ZrN (space group No. 225), same cell size and shape as TiN | PBE | density of states within about 0.2 eV of the Fermi level 0.265 states/eV per atom | mean Fermi velocity 11.98 10⁵ m/s | shear modulus (Hill average) 253.8 GPa | Young's modulus (Hill average) 670.0 GPa | elastic constant C11 1385 GPa | elastic constant C12 236.8 GPa; vs experiment: unstrained ZrN (cubic rocksalt, Fm-3m): shear modulus = 157 GPa; unstrained ZrN (fcc, Fm-3m): Young's modulus = 510 GPa
BaTeF₆ (space group No. 43), [010] axis strained uniaxially by +2% | r2SCAN | longest distance from Ba to its first shell of neighbours 3.096 Å | mean transverse strain -0.430 %
AlB2N3 (space group P-6m2) | PBE+D3(BJ) | density of states within about 0.4 eV of the Fermi level 0.092 states/eV per atom
Ti₂PtAl₅ (space group No. 3) | EAM (force field) (remark: without LO-TO splitting) | highest zone-center phonon frequency 326 cm-1
WMoO₆ (space group No. 74) | LDA | volume 13.5 Å³/atom
Dy₃MnAlS₇ (space group No. 173) | PBE | formation energy -1.87 eV/atom
TiTa2NbRu4 (space group Cmmm) | PET-OMAD-S (machine-learned potential) | lowest optical phonon at the zone centre (negative if imaginary) 44.22 cm⁻¹
K₂TaSbO₆ (space group No. 123) | PBEsol (remark: doubtful) | hole mass (harmonic mean over directions) 1.189 m_e
Pt₈In₂Te (space group No. 123) | MACE-MPA-0 (machine-learned potential) | formation energy -0.30 eV/atom
SiSn (space group No. 225) | PW91 | computed band gap 0.00 eV
WMoO4, sheet | HSE06@PBE | computed band gap 1.94 eV
RbBSe₃ (space group No. 14), (100) plane strained biaxially by +1.6% | PBE | volume 29.9 Å³/atom; vs experiment: unstrained RbBSe3 (P21/c): volume = 26.77 Å³/atom (diffraction)
BN (space group No. 187), (0001) plane strained biaxially by +3% | r2SCAN | computed band gap 4.74 eV; vs experiment: unstrained BN (P-6m2): optical gap = 6.04 eV (deep-UV cryogenic micro-photoluminescence of the exciton)
InGaAlP₃ (space group No. 156), (0001) plane strained biaxially by -2% | PBEsol | volume 21.3 Å³/atom
SnSi2Ge3 (space group Cc), -1.5% biaxial strain in the (001) plane | PBE | computed band gap 0.36 eV
Sn₂PbSi (space group No. 160) | PET-OMAD-S (machine-learned potential) (remark: without LO-TO splitting) | highest zone-center phonon frequency 290 cm-1